DFT results

Crystal; Space group; Case; Method; Remark; Result; experimental value
CdIn₄O₈Zn; F4̄3m, no. 216; -; DFT-PBEsol; -; "VRH Poisson's ratio 0.344; longitudinal sound velocity v_l (polycrystalline) 5.587 km/s; transverse acoustic velocity v_T in polycrystalline form 2.728 km/s; θ_D from elastic constants 384.4 K"; -
Hf₃N₄Ti; Pm3̄m, no. 221; -; DFT-PBEsol; -; "VRH Poisson's ratio 0.246; longitudinal sound velocity v_l (polycrystalline) 6.599 km/s; transverse acoustic velocity v_T in polycrystalline form 3.832 km/s; θ_D from elastic constants 570.7 K"; -
ThPtSn; F-43m; -; AM05; -; "VRH Poisson's ratio 0.328; longitudinal sound velocity v_l (polycrystalline) 3.911 km/s; transverse acoustic velocity v_T in polycrystalline form 1.977 km/s; θ_D from elastic constants 224.4 K"; -
diamond cubic Si; Fd-3m; -; GFN1-xTB (tight binding); -; "VRH Poisson's ratio 0.264; empirical-model Hv 7.112 GPa; longitudinal sound velocity v_l (polycrystalline) 8.319 km/s; transverse acoustic velocity v_T in polycrystalline form 4.712 km/s; θ_D from elastic constants 556.9 K"; Poisson's ratio 0.27 (298 K), Knoop hardness 1150 kgf/mm² (cubic, 298 K), longitudinal speed of sound 8430 m/s, transverse speed of sound 5.84 km/s (approximate, anisotropic), Debye temperature 640 K (bulk value)
GaP; F-43m; on the lattice of GaAs; DFT-r2SCAN; -; "VRH Poisson's ratio 0.128; longitudinal sound velocity v_l (polycrystalline) 5.582 km/s; transverse acoustic velocity v_T in polycrystalline form 3.644 km/s; θ_D from elastic constants 419.7 K"; "unstrained GaP (F-43m): Poisson's ratio 0.31 (single crystal), longitudinal speed of sound 6.32 km/s (298 K), transverse speed of sound 3.75 km/s; unstrained GaP (zincblende, F-43m): Debye temperature 445 K"
cubic hafnia; -; -; DFT-PBE; -; "VRH Poisson's ratio 0.305; longitudinal sound velocity v_l (polycrystalline) 6.132 km/s; transverse acoustic velocity v_T in polycrystalline form 3.248 km/s; θ_D from elastic constants 487.9 K"; "HfO2 (P21/c): Debye temperature 484 K (polycrystal, from elastic constants, from sonic-resonance elastic moduli); HfO2 (phase not stated): Poisson's ratio 0.25 (bulk value)"
AsBiN₂Sr₆; Fm3̄m, no. 225; -; DFT-r2SCAN; -; "VRH Poisson's ratio 0.175; longitudinal sound velocity v_l (polycrystalline) 4.565 km/s; transverse acoustic velocity v_T in polycrystalline form 2.866 km/s; θ_D from elastic constants 311.0 K"; -
tin nitride; I4̄3d, no. 220; -; DFT-PBEsol; -; "VRH Poisson's ratio 0.277; empirical-model Hv 6.053 GPa"; Sn3N4 (γ, spinel, Fd-3m): Vickers hardness 11 GPa
rocksalt barium oxide; -; -; DFT-r2SCAN; -; "VRH Poisson's ratio 0.275; longitudinal sound velocity v_l (polycrystalline) 4.675 km/s; transverse acoustic velocity v_T in polycrystalline form 2.604 km/s; θ_D from elastic constants 309.2 K"; Poisson's ratio 0.297 (isotropic average of measured elastic constants), longitudinal speed of sound 4.489 km/s (rock salt, 280 K, adiabatic, Hill average of single-crystal constants, ultrasonic pulse), transverse speed of sound 2.473 km/s (rock salt, 280 K, adiabatic, Hill average of single-crystal constants, ultrasonic pulse), Debye temperature 290.9 K (rock salt, 298 K, from elastic constants, Hill average of single-crystal elastic constants, ultrasonic pulse)
cubic perovskite barium zirconate; -; -; DFT (LDA); -; "VRH Poisson's ratio 0.252; longitudinal sound velocity v_l (polycrystalline) 7.013 km/s; transverse acoustic velocity v_T in polycrystalline form 4.041 km/s; θ_D from elastic constants 549.0 K"; Poisson's ratio 0.237 (polycrystal, 96% dense, 298 K), Debye temperature 544 K (from elastic constants, ultrasonic pulse echo)
CsCl-type cesium bromide; -; -; DFT-PBEsol; -; "VRH Poisson's ratio 0.250; longitudinal sound velocity v_l (polycrystalline) 2.484 km/s; transverse acoustic velocity v_T in polycrystalline form 1.434 km/s; θ_D from elastic constants 140.6 K"; Poisson's ratio 0.257 (polycrystal, 300 K, Hill average computed from single-crystal elastic constants), longitudinal speed of sound 2.491 km/s (CsCl type, single crystal, 286 K, Hill average of single-crystal constants, ultrasonic pulse), transverse speed of sound 1.413 km/s (CsCl type, single crystal, 286 K, Hill average of single-crystal constants, ultrasonic pulse), Debye temperature 145 K (single crystal)
Cs2HgTe; Fm-3m; -; DFT-PBEsol; -; "VRH Poisson's ratio 0.286; longitudinal sound velocity v_l (polycrystalline) 1.995 km/s; transverse acoustic velocity v_T in polycrystalline form 1.092 km/s; θ_D from elastic constants 103.8 K"; -
Cu₄LiY; F4̄3m, no. 216; -; DFT (LDA); -; "VRH Poisson's ratio 0.344; longitudinal sound velocity v_l (polycrystalline) 4.981 km/s; transverse acoustic velocity v_T in polycrystalline form 2.429 km/s; θ_D from elastic constants 337.6 K"; -
La₃Mg; Pm3̄m, no. 221; -; DFT-r2SCAN; -; "VRH Poisson's ratio 0.231; longitudinal sound velocity v_l (polycrystalline) 3.234 km/s; transverse acoustic velocity v_T in polycrystalline form 1.913 km/s; θ_D from elastic constants 194.9 K"; -
beta-MgPd₃; Pm3̄m, no. 221; -; DFT-PBEsol; -; "VRH Poisson's ratio 0.357; longitudinal sound velocity v_l (polycrystalline) 4.752 km/s; transverse acoustic velocity v_T in polycrystalline form 2.241 km/s; θ_D from elastic constants 305.2 K"; -
CuWO3; Pm-3m; -; DFT-PBE; -; VRH Poisson's ratio 0.412; -
Cs4SnS4; P-43m; -; DFT (LDA); -; "VRH Poisson's ratio 0.325; longitudinal sound velocity v_l (polycrystalline) 3.028 km/s; transverse acoustic velocity v_T in polycrystalline form 1.541 km/s; θ_D from elastic constants 158.3 K"; -
copper(I) sulfide; Pn3̄m, no. 224; -; revPBE; -; "VRH Poisson's ratio 0.488; longitudinal sound velocity v_l (polycrystalline) 3.734 km/s; transverse acoustic velocity v_T in polycrystalline form 0.562 km/s; θ_D from elastic constants 69.14 K"; Cu2S (phase not stated): Debye temperature 145 K
CdGa₄O₈Zn; F4̄3m, no. 216; -; DFT-PBEsol; -; "VRH Poisson's ratio 0.339; longitudinal sound velocity v_l (polycrystalline) 6.465 km/s; transverse acoustic velocity v_T in polycrystalline form 3.194 km/s; θ_D from elastic constants 480.3 K"; -
Ga4SbAs3; P-43m; -; DFT-PBEsol; doubtful; VRH Poisson's ratio 0.249; -
bcc iron; -; Fmmm input geometry; DFT-PBE; -; "VRH Poisson's ratio 0.311; longitudinal sound velocity v_l (polycrystalline) 6.093 km/s; transverse acoustic velocity v_T in polycrystalline form 3.190 km/s; θ_D from elastic constants 472.8 K"; Poisson's ratio 0.293 (bcc), longitudinal speed of sound 5.85 km/s (293 K, isotropic solid), transverse speed of sound 3.24 km/s (α, 298 K), Debye temperature 470 K (α, bulk)
MnSn3Te4; Pm-3m; -; DFT-PBE; not the ground state; "VRH Poisson's ratio 0.247; longitudinal sound velocity v_l (polycrystalline) 3.559 km/s; transverse acoustic velocity v_T in polycrystalline form 2.063 km/s; θ_D from elastic constants 217.1 K"; -
In3GaP4; P-43m; -; DFT-PBE; -; "VRH Poisson's ratio 0.269; empirical-model Hv 5.202 GPa; longitudinal sound velocity v_l (polycrystalline) 4.941 km/s; transverse acoustic velocity v_T in polycrystalline form 2.778 km/s; θ_D from elastic constants 314.6 K"; -
AlInO₃; Pm3̄m, no. 221; -; DFT-PBE; -; "VRH Poisson's ratio 0.302; longitudinal sound velocity v_l (polycrystalline) 6.849 km/s; transverse acoustic velocity v_T in polycrystalline form 3.645 km/s; θ_D from elastic constants 557.8 K"; -
Lu₂S₄Zn; Fd3̄m, no. 227; -; DFT-PBEsol; -; "VRH Poisson's ratio 0.316; longitudinal sound velocity v_l (polycrystalline) 4.530 km/s; transverse acoustic velocity v_T in polycrystalline form 2.349 km/s; θ_D from elastic constants 280.4 K"; -
YPdBi; F-43m; on the lattice of YNiBi; revPBE; -; "VRH Poisson's ratio 0.323; longitudinal sound velocity v_l (polycrystalline) 4.371 km/s; transverse acoustic velocity v_T in polycrystalline form 2.234 km/s; θ_D from elastic constants 261.4 K"; -
rocksalt scandium nitride; -; -; DFT-PBEsol; -; "VRH Poisson's ratio 0.188; longitudinal sound velocity v_l (polycrystalline) 9.981 km/s; transverse acoustic velocity v_T in polycrystalline form 6.190 km/s; θ_D from elastic constants 908.6 K"; Debye temperature 721 K
hafnium carbide; Fm3̄m, no. 225; fixed TaC cell; PBE+SOC; -; "VRH Poisson's ratio 0.231; longitudinal sound velocity v_l (polycrystalline) 6.898 km/s; transverse acoustic velocity v_T in polycrystalline form 4.078 km/s; θ_D from elastic constants 601.3 K"; "unstrained HfC (Fm-3m): Poisson's ratio 0.18 (298 K); unstrained HfC (NaCl type, Fm-3m): Debye temperature 549 K (calorimetric)"
Ca₂H₆Os; Fm3̄m, no. 225; -; DFT-PBEsol; -; "VRH Poisson's ratio 0.218; longitudinal sound velocity v_l (polycrystalline) 4.925 km/s; transverse acoustic velocity v_T in polycrystalline form 2.958 km/s; θ_D from elastic constants 450.0 K"; -
silver; Fm3̄m, no. 225; -; DFT (LDA); -; "VRH Poisson's ratio 0.369; longitudinal sound velocity v_l (polycrystalline) 4.126 km/s; transverse acoustic velocity v_T in polycrystalline form 1.881 km/s; θ_D from elastic constants 249.0 K"; Poisson's ratio 0.367 (fcc), longitudinal speed of sound 3.78 km/s, transverse speed of sound 1610 m/s (298 K), Debye temperature 226 K (from elastic constants, T to 0 K)
Al₃Ni₄Sn; Im3̄m, no. 229; -; DFT-r2SCAN; -; "VRH Poisson's ratio 0.317; longitudinal sound velocity v_l (polycrystalline) 6.114 km/s; transverse acoustic velocity v_T in polycrystalline form 3.163 km/s; θ_D from elastic constants 452.1 K"; -
cubic rubidium lead bromide; Pm3̄m, no. 221; -; DFT (LDA); -; "VRH Poisson's ratio 0.333; longitudinal sound velocity v_l (polycrystalline) 2.814 km/s; transverse acoustic velocity v_T in polycrystalline form 1.407 km/s; θ_D from elastic constants 139.6 K"; -